DFT results

At the HSE06 level, C6H15N3OP2 in P-3 shows a calculated band gap of 5.5 eV. At the HSE06 level, BiCuS2 in #166 shows a calculated band gap of 1.6 eV. As measured, BiCuS2 (Pnma) has a band gap of 1.65 eV. According to HSE06, BiAlO3 in #148 has a calculated band gap of 4.1 eV. According to HSE06, stranskiite (CuZn2(AsO4)2) has a calculated band gap of 4.1 eV. At the r2SCAN level, Na3In3OsO8 in R-3m shows a calculated band gap of 0.3 eV. At the HSE06 level, Sr8CoMn2N8 in #12 shows a calculated band gap of 0.0 eV. According to HSE06, Ag3NiBr2F6 in C2/m has a calculated band gap of 0.7 eV. According to r2SCAN, Sr3Pt2Sn4 in C2/m has a calculated band gap of 0.0 eV. According to HSE06, C14H34N4O4 in P-1 has a calculated band gap of 7.1 eV. At the r2SCAN+rVV10 level, KLa4Te5 in Immm shows a calculated band gap of 0.0 eV. According to HSE06, beta-silver monoiodide has a calculated band gap of 2.5 eV. Experimentally, it has a band gap of 2.8 eV. According to HSE06, C14H21NO3 in #4 has a calculated band gap of 4.6 eV. According to HSE06, MgF2 in Imma has a calculated band gap of 8.6 eV. Experiment gives MgF2 (P42/mnm) a band gap of 12.2 eV. At the r2SCAN+rVV10 level, La6GeSe2S3 in #12 shows a calculated band gap of 0.0 eV. At the HSE06 level, Rb3SmDy2Se6 in #12 (remark: 4f levels left out) shows a calculated band gap of 2.7 eV. At the r2SCAN level, Co2Rh4GaAl in P4/mmm shows a calculated band gap of 0.0 eV.